Computed values

Cu3Au-type Pt3In | DFT (PBEsol) | volume 15.9 Å³ per atom; vs expt.: volume 15.86 Å³/atom (diffraction)
FeB (Pnma) | CHGNet 0.3.0 (machine-learned potential) | volume 8.0 Å³ per atom; vs expt.: volume 8.23 Å³/atom (300 K, diffraction)
InGaAsSb (Pmm2), -1.5% biaxial strain in the (001) plane | LAK | volume 29.9 Å³ per atom
cubic RuNiSi (F-43m) | DFT (PBE) | volume 14.0 Å³ per atom
tetragonal Eu2Au2Cd (P4/mbm) | PBE+U | volume 27.9 Å³ per atom
In2AlN3 (P3m1) | PBEsol+D3 | volume 13.8 Å³ per atom
monoclinic Fe2CoNiB4 (Pm), under biaxial strain of -1% in the (001) plane | PET-OMat-S (machine-learned potential) | volume 7.8 Å³ per atom
Y4Sb2Te3 (P-43m) | DFT (PBE) | volume 41.1 Å³ per atom
monoclinic silica (Cc) | non-SCC DFTB (tight binding) | volume 14.3 Å³ per atom; vs expt.: volume 14.65 Å³/atom (diffraction)
orthorhombic TiW (Cmmm) | DFT-LDA | volume 15.3 Å³ per atom
WMoO6 (P21), +1.6% biaxial strain in the (001) plane | PET-MAD-S 1.6 (machine-learned potential) | volume 13.7 Å³ per atom
TaMo3S5Se3 (Pm) | PBE+D3(BJ) | volume 18.5 Å³ per atom
tetragonal Li3BiTe4 (I-42m) | DFT (PBE) | volume 33.4 Å³ per atom
CaAl2Si2-type BaCd2As2 | MS2 | volume 27.1 Å³ per atom
rhombohedral B5P3As2 (R3m) | GFN1-xTB (tight binding) | volume 12.4 Å³ per atom
monoclinic ordered ScAl0.5Ga0.5O3 (Cm), under biaxial strain of -1.2% in the (010) plane | DFT (PBE) | volume 11.1 Å³ per atom